With DFT-PBEsol, we obtain for hexagonal ordered ThTe₀.₅S₀.₅ (No. 194) (compare: mixture) a GGA-PBEsol atomic volume of 26.53 A^3/atom and an E_form at the PBEsol level of -1.511 eV per atom.

Calculations on fcc YH₂ (compare: elements) with DFT-PBEsol yield a GGA-PBEsol atomic volume of 11.40 A^3/atom and an E_form at the PBEsol level of -0.791 eV per atom. As measured, YH2 (Fm-3m) has a volume of 12.02 Å³/atom (diffraction) and a formation enthalpy of -225 kJ/mol.

Calculations on tetragonal Sc₂Fe₃Si₃ (No. 129) (compare: mixture) with DFT-PBEsol yield a GGA-PBEsol atomic volume of 14.11 A^3/atom, an E_form at the PBEsol level of -0.703 eV per atom and a maximum local magnetic moment (PBEsol) of 0.51 μ_B.

With DFT-PBEsol, we obtain for CeCoB4 (Pbam) (compare: structure) a GGA-PBEsol atomic volume of 9.66 A^3/atom, an E_form at the PBEsol level of -0.567 eV per atom and a maximum local magnetic moment (PBEsol) of 0.00 μ_B.

With DFT-PBEsol, we obtain for triclinic Li₄CoFeS₄ (No. 1) (compare: mixture) a GGA-PBEsol atomic volume of 14.91 A^3/atom, an E_form at the PBEsol level of -0.854 eV per atom and a maximum local magnetic moment (PBEsol) of 2.14 μ_B.

With DFT-PBEsol, we obtain for cubic Sc₆Co₈Ir₈Si₇ (No. 225) (compare: mixture) a GGA-PBEsol atomic volume of 13.58 A^3/atom, an E_form at the PBEsol level of -0.800 eV per atom and a maximum local magnetic moment (PBEsol) of 0.52 μ_B.

With DFT-PBEsol, we obtain for tetragonal FeCoAu₂ (No. 123) (compare: mixture) a GGA-PBEsol atomic volume of 14.16 A^3/atom, an E_form at the PBEsol level of 0.214 eV per atom and a maximum local magnetic moment (PBEsol) of 2.99 μ_B.

Calculations on Ba5TeS4 (R-3m) (compare: mixture) with DFT-PBEsol yield a GGA-PBEsol atomic volume of 33.54 A^3/atom and an E_form at the PBEsol level of -2.060 eV per atom.

Calculations on trigonal Sr₃NiPt₅ (No. 164) (compare: mixture) with DFT-PBEsol yield a GGA-PBEsol atomic volume of 18.87 A^3/atom and an E_form at the PBEsol level of -0.730 eV per atom.

With DFT-PBEsol, we obtain for trigonal LiZn₂ScS₄ (No. 156) (compare: mixture) a GGA-PBEsol atomic volume of 18.39 A^3/atom and an E_form at the PBEsol level of -1.298 eV per atom.

With DFT-PBEsol, we obtain for willemite-II Si₃N₄ (compare: structure) a GGA-PBEsol atomic volume of 9.61 A^3/atom and an E_form at the PBEsol level of -1.135 eV per atom. In the lab, Si3N4 (P63) shows a formation enthalpy of -828 kJ/mol (powder, 298.15 K, fluorine combustion calorimetry). In the lab, Si3N4 (P63/m) shows a volume of 10.40 Å³/atom (295 K, diffraction).

Calculations on hexagonal HfMnZn₂ (No. 186) (compare: mixture) with DFT-PBEsol yield a GGA-PBEsol atomic volume of 14.88 A^3/atom, an E_form at the PBEsol level of -0.101 eV per atom and a maximum local magnetic moment (PBEsol) of 3.27 μ_B.

With DFT-PBEsol, we obtain for trigonal CaBe₂P₂ (No. 164) (compare: elements) a GGA-PBEsol atomic volume of 15.60 A^3/atom and an E_form at the PBEsol level of -0.765 eV per atom.